Calculated properties

formula  space group  case  functional  remark  result  measured
rutile-type SiO2  -  -1.2% uniaxial strain along [110]  GGA-PBEsol  -  theoretical direct gap E_g,dir 5.455 eV  unstrained SiO2 (P42/mnm): optical gap 8.75 eV (single crystal, 290 K, optical absorption threshold)
Cd2I3Cl  R-3m  +0.8% biaxial strain in the (0001) plane  PBE+D3(BJ)  -  E(ε) − E(0) 0.526 meV per atom; average in-plane stress (σ_xx + σ_yy)/2 (tensile > 0) 0.410 GPa  -
MnTe  Cmcm  +4.5% biaxial strain in the (001) plane  r2SCAN meta-GGA  doubtful: it relaxed to a cell whose proportions differ from the given one's by over 8%  cell volume per atom 26.0 Å³ per atom  unstrained MnTe (P63/mmc): volume 25.08 Å³/atom (diffraction)
CoMnP  P-62m  -  GGA-PBEsol  -  magnetic moment 0.97 μ_B/atom  CoMnP (Pnma): saturation moment per atom 1 μB (approximate)
TaNbO5  I4mm  at 4 GPa  GGA-PBEsol  -  cell volume per atom 18.3 Å³ per atom  -
ScAl3O6  Cm  -0.5% biaxial strain in the (100) plane  GGA-PBE  -  cell volume per atom 9.9 Å³ per atom  -
Ge5Sn3  P3m1  -  RPBE  -  N(E) within ~0.2 eV of E_F 0.057 states/eV per atom  -
ReSSe  R3m  -  rVV10  without LO-TO splitting  maximum zone-center phonon frequency (no LO-TO splitting) 337 cm-1  -
InAlO3  Imma  -  GGA-PBE  -  longest O–neighbour distance in the first coordination sphere 2.069 Å  -
Er3CrRh2  Fd-3m  -  GGA-PBE  -  lattice parameter a 12.54 Å  -
HfCrN2  P-6m2  -  SevenNet-0 (machine-learned potential)  without LO-TO splitting  maximum zone-center phonon frequency (no LO-TO splitting) 621 cm-1  -
KNaSi7  P3m1  -  GGA-PBE  -  N(E) within ~0.2 eV of E_F 0.218 states/eV per atom  -
YOBr  -  2D slab  PET-OMat-S (machine-learned potential)  -  average in-plane Young's modulus Y_2D 103.8 N/m  -
SnSiGeAs4  P2  -1% biaxial strain in the (001) plane  GGA-PBE  -  longest Ge–neighbour distance in the first coordination sphere 2.525 Å; strain perpendicular to the (001) plane 0.860 %  -
Pd5CaSe  P4/mmm  -  MACE-MPA-0 (machine-learned potential)  -  bulk modulus B_0 95 GPa  -
Mg2SSe  R-3m  -  SevenNet-0 (machine-learned potential)  -  stiffness matrix element C44 29.21 GPa; polycrystalline Poisson's ratio ν (Hill average) 0.301; polycrystalline longitudinal sound velocity 5.693 km s⁻¹; speed of sound (shear waves, polycrystal) 3.038 km s⁻¹; θ_D^el 375.9 K  -